{"compound": "rock-salt YSe", "space_group": "Fm-3m", "method": "GGA-PBEsol", "density of states within about 0.4 eV of the Fermi level [states/eV per atom]": 0.459, "shear modulus (Hill average) [GPa]": 35.05, "Young's modulus (Hill average) [GPa]": 92.86, "elastic constant C11 [GPa]": 226.0, "elastic constant C12 [GPa]": 19.34, "elastic constant C44 [GPa]": 13.49}
{"compound": "fcc Pd", "method": "GGA-PBE", "remark": "doubtful", "density of states within about 0.4 eV of the Fermi level [states/eV per atom]": 1.671}
{"compound": "D0c Pt3Al", "system": "fixed Pt3Ga cell", "method": "GGA-PBEsol", "density of states within about 0.4 eV of the Fermi level [states/eV per atom]": 0.526}
{"compound": "Li3Ca", "space_group": "Pm-3m", "method": "r²SCAN", "density of states within about 0.4 eV of the Fermi level [states/eV per atom]": 0.675}
{"compound": "YHf2B6", "space_group": "R-3m", "method": "GGA-PBE", "density of states within about 0.4 eV of the Fermi level [states/eV per atom]": 0.171}
{"compound": "Sn2Si", "space_group": "I4_1/amd", "method": "GGA-PBE", "density of states within about 0.4 eV of the Fermi level [states/eV per atom]": 0.427}
{"compound": "rock-salt HfC", "space_group": "Fm-3m", "method": "GGA-PBEsol", "density of states within about 0.4 eV of the Fermi level [states/eV per atom]": 0.145, "shear modulus (Hill average) [GPa]": 192.7, "Young's modulus (Hill average) [GPa]": 462.0, "elastic constant C11 [GPa]": 550.5, "elastic constant C12 [GPa]": 108.2, "elastic constant C44 [GPa]": 175.8, "lab value": "shear modulus = 195 GPa (room-temperature experiment of Brown et al. 1966), Young's modulus = 424 GPa (rock salt), C11 = 500 GPa, C12 = 114 GPa (B1 NaCl, 298 K), C44 = 180 GPa (B1 NaCl, 298 K)"}
{"compound": "bcc W", "method": "GGA-PBE", "density of states within about 0.4 eV of the Fermi level [states/eV per atom]": 0.468}